DFT results

1. Ru3Ni2Al5 in P2/m: MACE-MPA-0 (machine-learned potential) bulk modulus 184 GPa
2. SrPt3P in I4mm, No. 107: GGA-PBEsol volume 17.9 Å³ per atom
3. Li2ScMnSe4 in P2/m: r²SCAN+rVV10 magnetic moment 0.50 μB per atom
4. HfS2 (hafnium(IV) sulfide) in R-3m, No. 166: PET-OMat-S+D3(BJ) (machine-learned potential) lowest optical phonon at the zone centre (negative if imaginary) 142.4 cm⁻¹
5. LiTiRhPb in F-43m, No. 216, at 5 GPa: HLE16 (remark: doubtful) mean electronic relative permittivity 27.95, long-wavelength refractive index (mean over directions) 5.287
6. ordered W0.5Mo0.5Si1.75Ge0.25 in I4mm, No. 107: PET-OMat-S (machine-learned potential) shear modulus (Hill average) 155.3 GPa, Young's modulus (Hill average) 371.2 GPa, highest zone-centre vibration of the computed cell 421.6 cm⁻¹, energy of mixing from WMoGe4 and WMoSi4 in the P4/mmm structure 11.76 meV/atom, Poisson's ratio (Hill average) 0.195, longitudinal speed of sound in a polycrystal 7.032 km/s
7. W5Ti3 in P-4m2, No. 115: r²SCAN volume 16.1 Å³ per atom
8. MnRh2Al3 in P4/mmm, No. 123, +1.5% biaxial strain in the (001) plane, other dimensions held: PBEsol+DMFT largest lasting moment of a d shell in the paramagnet 2.572 μB, largest instantaneous moment of a d shell 2.978 μB
9. Pt6Zn2N in P4/mmm: LDA density of states within about 0.2 eV of the Fermi level 0.516 states/eV per atom
10. RbBe3ZnPAs2 in Pmm2, No. 25: PBEsol+D3(BJ)+U computed smallest direct gap 0.347 eV
11. NaCl-type strontium monoselenide: HSEsol computed band gap 3.00 eV; vs expt.: band gap = 3.81 eV (NaCl structure, 2 K, indirect, X-Gamma)
12. ZrSHCl in R3m, No. 160, -1.2% uniaxial strain along [1-100]: rVV10 volume 17.2 Å³ per atom
13. Ba2Al3Ge in P-6m2, No. 187: GGA-PBEsol density of states within about 0.2 eV of the Fermi level 0.752 states/eV per atom, shear modulus (Hill average) 27.35 GPa, Young's modulus (Hill average) 67.47 GPa, elastic constant C11 85.16 GPa, elastic constant C12 35.49 GPa, elastic constant C13 20.35 GPa
14. HfV2SiC4 in P3m1, No. 156: HSE density of states within about 0.2 eV of the Fermi level 0.245 states/eV per atom, shear modulus (Hill average) 35.05 GPa, Young's modulus (Hill average) 99.29 GPa, elastic constant C11 311.7 GPa, elastic constant C12 132.8 GPa, elastic constant C13 144.9 GPa
15. ZnGa2STe2Se in P1, -0.8% biaxial strain in the (100) plane: r²SCAN lowest optical phonon at the zone centre (negative if imaginary) 67.35 cm⁻¹, mean electronic relative permittivity 7.612, long-wavelength refractive index (mean over directions) 2.759
16. ordered Al0.75Ga0.25O in P1, No. 1, +1.2% uniaxial strain along [001]: GGA-PBEsol energy relative to the unstrained cell 0.841 meV/atom, uniaxial stress, positive in tension 1.505 GPa
17. IrNiCu2 in P4mm, No. 99: GGA-PBEsol density of states within about 0.2 eV of the Fermi level 1.043 states/eV per atom, mean Fermi velocity 2.794 10⁵ m/s, shear modulus (Hill average) 89.31 GPa, Young's modulus (Hill average) 236.2 GPa, elastic constant C11 360.7 GPa, elastic constant C12 151.1 GPa
18. CuPtAg4 in C2/m, No. 12: r²SCAN volume 16.0 Å³ per atom
19. YVO4 (yttrium vanadate) in P4/nbm, No. 125: WC (remark: doubtful: it includes the strain energy of another functional's geometry) energy relative to the I41/amd structure 71.66 meV/atom
20. B3N2As in I-4m2, No. 119, +2.25% uniaxial strain along [110]: GGA-PBEsol (remark: without LO-TO splitting) highest zone-center phonon 978 cm⁻¹
21. ZrWSeTe3 in P3m1, No. 156: rVV10 formation energy -0.44 eV per atom
22. Pt5Zn in C2/m, No. 12: GGA-PBEsol (remark: without LO-TO splitting) highest zone-center phonon 203 cm⁻¹
23. Ru4CoAl5 in P4/mmm, No. 123: PET-OMat-S (machine-learned potential) lowest optical phonon at the zone centre (negative if imaginary) 82.78 cm⁻¹
24. La2O2Te (lanthanum oxytelluride) in I4/mmm, No. 139: PET-OMat-S (machine-learned potential) volume 22.6 Å³ per atom; vs expt.: volume = 22.26 Å³/atom (diffraction)
25. FeNi3Al4 in P4/mmm, No. 123, +2.4% biaxial strain in the (100) plane, other dimensions held: SCAN+rVV10 density of states within about 0.2 eV of the Fermi level 0.572 states/eV per atom, energy relative to the unstrained cell 17.13 meV/atom, mean in-plane stress, positive in tension 9.637 GPa
26. Y2Hf2Ru3Ir in I4mm: HSEsol density of states within about 0.4 eV of the Fermi level 0.212 states/eV per atom, energy of mixing from YHfIr2 and YHfRu2 in the P4/mmm structure -46.32 meV/atom
27. TiTaCd2 in P4/mmm: r²SCAN+rVV10 magnetic moment 0.28 μB per atom
28. ordered V3Mo0.5W1.5 in Amm2, No. 38: GGA-PBEsol volume 13.9 Å³ per atom
29. Ba2AlNbO6 (barium aluminum niobate) in Fm-3m, No. 225: SCAN+rVV10 computed band gap 3.46 eV
30. B2ClBr5 in Pm: vdW-DF volume 33.6 Å³ per atom
31. InSc in P4/mmm, No. 123: r²SCAN density of states within about 0.2 eV of the Fermi level 0.862 states/eV per atom, Drude plasma energy (mean over directions) 3.845 eV, Drude plasma energy (in the basal plane) 3.750 eV, Drude plasma energy (along c) 4.028 eV, resistivity times mean free path, ρλ (mean over directions) 15.47 10⁻¹⁶ Ω m², resistivity times mean free path, ρλ (in the basal plane) 16.43 10⁻¹⁶ Ω m²
32. beta-trisilicon tetranitride: PET-OMAD-S (machine-learned potential) volume 10.5 Å³ per atom; vs expt.: volume = 10.39 Å³/atom (150 K, diffraction)